First-principles data

Rb<sub>2</sub>CaH<sub>4</sub> (I4/mmm), (001)-oriented surface, d<sub>slab</sub> = 21.9 Å
functional: HSE06@PBE
electron affinity: 0.63 eV

Al<sub>5</sub>InAs<sub>4</sub>Sb<sub>2</sub> (C222)
functional: SevenNet-l3i5 (machine-learned potential)
formation energy: -0.33 eV/atom

Ru<sub>2</sub>FePb (Fm-3m), (110)-oriented surface, d<sub>slab</sub> = 6.6 Å
functional: PBEsol
surface energy: 1.64 J/m2

rocksalt AlAs (Fm-3m)
functional: PET-OMAD-S (machine-learned potential)
formation energy: -0.23 eV/atom
observed: AlAs (F-43m): formation enthalpy -120 kJ/mol (298 K, thermochemical tables)